Simulation summary

PET-OMat-S (machine-learned potential) predicts that the (100) facet of K2CdGeSe4 (space group I-4, No. 82) (7.5 Å thick layer) has a surface energy per unit area of 0.16 J m-2.
r2SCAN+D4 gives a neutral Cd vacancy in MgCdTe2 (space group Pmn21) (32-atom cell, from the pure elements) (remark: doubtful: it includes the strain energy of another functional's geometry) a formation energy E_f of 3.43 eV.
LDA gives the (110) facet of MgZrCo2 (space group Fm-3m, No. 225) (8.6 Å thick layer) (remark: doubtful: it includes the strain energy of another functional's geometry) a surface energy per unit area of 2.04 J m-2.
r2SCAN gives a neutral Ba vacancy (VBa) (next to 6 Au and 6 P) in Ba3Au2Zn2P4 (space group P-3m1, No. 164) (supercell size: 33 atoms) a DOS within ~0.4 eV of EF of 0.119 states/eV per atom.
rev-vdW-DF2 predicts that Ca2Pt3InAl4 (space group P-4m2, No. 115) has a DOS within ~0.4 eV of EF of 0.461 states/eV per atom.
r2SCAN gives the (001) facet of La2Au (space group Pnma, No. 62) (18.8 Å thick layer) a DOS within ~0.2 eV of EF of 1.004 states/eV per atom.
r2SCAN predicts that a neutral Y-on-Pt antisite (YPt) (next to 4 Cu, 5 Pt and 3 Y) in Y2Pt5Cu5 (space group Pmmm, No. 47) (supercell size: 24 atoms) has an average nearest-neighbor outward relaxation at the defect site of 0.061 Å and a maximum atomic displacement in the host lattice of 0.270 Å.
Hartree-Fock gives a N atom occupying an O lattice site (NO) (5-fold site) in Rb2Sb2Al2O7 (space group P-3m1, No. 164) (1 out of 14) a calculated widest DOS gap near the Fermi level EF of 9.970 eV and a calculated occupied-unoccupied gap of 9.970 eV.
rVV10 predicts that ZrCl2 (space group Fmm2, No. 42) has a volume of 22.1 Å³/atom. Experiment gives ZrCl2 (R3m) a volume of 21.33 Å³/atom (diffraction).
PET-OMAD-S (machine-learned potential) predicts that a Bi atom occupying a Sn lattice site (BiSn) (next to 4 Ge) in Si3Ge2Sn (space group Cm, No. 8) (1 out of 6) has a ΔE_sub of 0.82 eV.
rMS-RPBEl gives the (010) facet of double perovskite Ca2CoTeO6 (11.2 Å thick layer) (remark: doubtful: it includes the strain energy of another functional's geometry) a surface energy per unit area of 0.96 J m-2.
PBEsol gives Hf6CoP2 (space group P31m, No. 157) a DOS within ~0.4 eV of EF of 0.708 states/eV per atom.
r2SCAN+D3(BJ) gives Ga2AlInSe2S2 (space group Cm) a hole conductivity effective mass (directional harmonic mean) of 0.384 mₑ.
PET-OMat-S (machine-learned potential) gives a neutral Hf vacancy (VHf) (site 2 of 2) in Hf2GaC (space group R3m, No. 160) (28-atom cell, μi = μi(pure element)) a formation energy E_f of 4.56 eV.
BEEF-vdW predicts that the (10-10) facet of YbPdPb (space group P-62m, No. 189) (6.8 Å thick layer) (remark: doubtful) has a DOS within ~0.2 eV of EF of 0.667 states/eV per atom.
r2SCAN predicts that a neutral Hf vacancy (VHf) in HfTi3C2 (space group P-3m1, No. 164) (supercell size: 36 atoms) has an average nearest-neighbor outward relaxation at the defect site of 0.068 Å and a maximum atomic displacement in the host lattice of 0.093 Å.
SevenNet-l3i5+D3(BJ) (machine-learned potential) gives BaSe2O5 (space group C2/c, No. 15) a frequency of the lowest Γ-point optical mode (negative values denote imaginary frequencies) of 27.60 cm⁻¹.
PBEsol gives MgWPt2 (space group P4/mmm, No. 123) a DOS within ~0.4 eV of EF of 0.496 states/eV per atom.
PBEsol gives a Ni atom occupying a Ti lattice site (NiTi) in r-TiAl2 (1 out of 8) a DOS within ~0.4 eV of EF of 0.483 states/eV per atom.
PBEsol+DMFT predicts that the (11-20) facet of Mn4AlC2As (space group P-6m2, No. 187) (5.8 Å thick layer) has a largest local d moment surviving at long times in the paramagnet of 2.267 μ_B and a largest unscreened (instantaneous) d-shell local moment of 2.783 μ_B.
DD-RSH-CAM predicts that an As atom occupying a S lattice site (AsS) in La3SO3 (space group R-3, No. 148) (1 out of 4) has a calculated widest DOS gap near the Fermi level EF of 0.770 eV, a calculated occupied-unoccupied gap of 0.519 eV, a total magnetic moment per cell of 1 μ_B and a highest spin moment of any atom of 0.029 μ_B.
GLLB-SC gives a 2D form of SrCaI4 (space group P2/m, No. 10) (layer count 1) a calculated lowest direct bandgap of 7.004 eV.
LAK predicts that Li2RaGeTe4 (space group I-42m, No. 121) (remark: doubtful: it includes the strain energy of another functional's geometry) has a formation enthalpy of -0.93 eV/atom.
OFR2 gives a Pt atom occupying an Au lattice site (PtAu) in ZrAu (space group P4/mmm, No. 123) (1 out of 16) a DOS within ~0.4 eV of EF of 1.010 states/eV per atom.